Computed values

r²SCAN+D3(BJ)-ATM+SOC gives BiTeF [P3m1] (ε_[112̄0] = -0.8%, uniaxial) a computed band gap of 0.50 eV.
PBEsol predicts that cubic strontium chloride (biaxially strained by +1.2% in the (111) plane) has a volume of 27.8 Å³/atom. As measured, unstrained SrCl2 (Fm-3m) has a volume of 28.30 Å³/atom (diffraction).
HSE06 predicts that strontium oxide (SrO) [P6₃mc] has a computed smallest direct gap of 4.485 eV. When SrO (Fm-3m) is measured, the smallest direct gap is 5.79 eV (at X, at an unstated temperature, by optical measurements, on a single crystal).
HSE06 gives CeZrPd2Sb2 [C2/m] (-3% uniaxial strain along [11-20]) a computed band gap of 0.00 eV.
PBEsol predicts that Cs₃Au₃P₂ [R3̄m] has a volume of 30.9 Å³/atom.
revPBE0 predicts that Li₂MgCdP₂ [P4̄m2] has a computed smallest direct gap of 3.004 eV.
PET-OMat-S (machine-learned potential) predicts that NbWAl [Imma] has a volume of 16.8 Å³/atom.
r2SCAN predicts that SrCa₂SSe₂ [Immm] (biaxially strained by -3.6% in the (001) plane) has a static permittivity of 10.6.
PET-OMAD-S+D3(BJ) (machine-learned potential) predicts that Hg₂Zn₃SeTe₄ [R3m] has an energy of formation of -0.21 eV/atom.
SevenNet-0 (machine-learned potential) gives RuPtO4 [Cmmm] a lowest optical phonon at the zone centre (negative if imaginary) of 110.5 cm⁻¹.
r2SCAN predicts that A15 Nb₃Pt has a lattice constant a of 5.172 Å, a density of 11.38 g/cm³, a mean distance to the nearest neighbour of 2.662 Å and a mean distance from Pt to its 12 nearest neighbours of 2.891 Å. In the lab, Nb3Pt (Pm-3n) shows a = 5.155 Å (A15) and a density of 11.5 g/cm³.
PBEsol gives aluminium vanadate (AlVO₄) [F4̄3m] (biaxially strained by +1% in the (001) plane) a volume of 21.3 Å³/atom.